DFT results

ZrSnTe$_{4}$ (space group Cmc2$_{1}$)
functional: rev-vdW-DF2
atomic volume: 31.6 Å³/atom

Ba2YTaO6 (space group I4/m)
functional: r2SCAN
atomic volume: 15.1 Å³/atom

Co$_{4}$Cu$_{3}$ (space group R$\bar{3}$m)
functional: r2SCAN
atomic volume: 11.0 Å³/atom

Ba$_{3}$In$_{2}$P$_{4}$ (space group C2/m)
functional: r2SCAN
atomic volume: 30.0 Å³/atom

PbHgSeS (space group Pm)
functional: PET-MAD-S 1.6 (machine-learned potential)
atomic volume: 28.5 Å³/atom

L10 AuCu (space group P4/mmm)
functional: r2SCAN
atomic volume: 14.5 Å³/atom
lab value: volume = 14.39 Å³/atom (diffraction)

CaIrAu (space group Imma)
functional: r2SCAN
atomic volume: 19.3 Å³/atom

Ga6Te5Se (space group Cm)
functional: MACE-MPA-0+D3(BJ) (machine-learned potential)
atomic volume: 28.4 Å³/atom

Ta$_{4}$Mn$_{6}$NiAu (space group P$\bar{3}$m1)
functional: HSE06
atomic volume: 13.4 Å³/atom

CuAlSTe (space group Cc)
functional: PBEsol
atomic volume: 22.0 Å³/atom

NiIn$_{2}$ (space group Fddd)
functional: r2SCAN+rVV10
atomic volume: 18.0 Å³/atom

Cd$_{2}$HgSeTe$_{2}$ (space group I$\bar{4}$m2)
functional: r2SCAN
atomic volume: 33.1 Å³/atom

ordered Mg$_{0.4}$Zn$_{0.6}$S (space group Imm2)
functional: PBEsol
atomic volume: 20.5 Å³/atom

Ir$_{2}$Ni$_{2}$Cu$_{2}$AlGa$_{5}$ (space group I4mm)
functional: r2SCAN
atomic volume: 13.0 Å³/atom

Zr$_{3}$Co$_{2}$Sn$_{3}$ (space group P$\bar{6}$2m)
functional: r2SCAN
atomic volume: 19.0 Å³/atom

Ta$_{3}$W$_{2}$Mo (space group P4/mmm)
functional: r2SCAN
atomic volume: 16.8 Å³/atom